TaO2 [Pa-3] by DFT-PBEsol => bulk modulus 287 GPa
TaSiCSn [Pmm2, #25] by DFT-PBE => volume 17 Å³/atom
HfZrPb2O6 [I4mm, #107] by DFT-PBEsol => mean electron mass 0.32 m_e
CdLi6O4 [P42/nmc, #137], in the unit cell of Li6ZnO4 by SCAN => mean electron mass 0.60 m_e
CuBa2HgO4 [P4/mmm, #123], biaxial ε∥ = +1.5%, (001) plane by DFT (LDA) => lowest optical phonon at the zone centre (negative if imaginary) 59.78 cm⁻¹
BiSbTe3, freestanding sheet by rev-vdW-DF2 => ionization energy 5.3 eV
wurtzite-derived MgGeN2, under uniaxial strain of +1% in the [010] direction by DFT-PBEsol => lattice constant a 5.477 Å, lattice constant b 6.686 Å, lattice constant c 5.160 Å, density 4.392 g/cm³, mean distance to the nearest neighbour 1.916 Å, shortest distance from Ge to its first shell of neighbours 1.855 Å; vs experimental value: MgGeN2 (Pna21): a = 5.502, b = 6.625, c = 5.184 Å (293 K, powder XRD, on the paper's own axes); unstrained MgGeN2 (Pna21): density = 4.41 g/cm³ (X-ray density, X-ray powder diffraction)
fluorite-type SnO2 by DFT (r2SCAN) => volume 11 Å³/atom; vs experimental value: SnO2 (P42/mnm): volume = 11.92 Å³/atom (diffraction)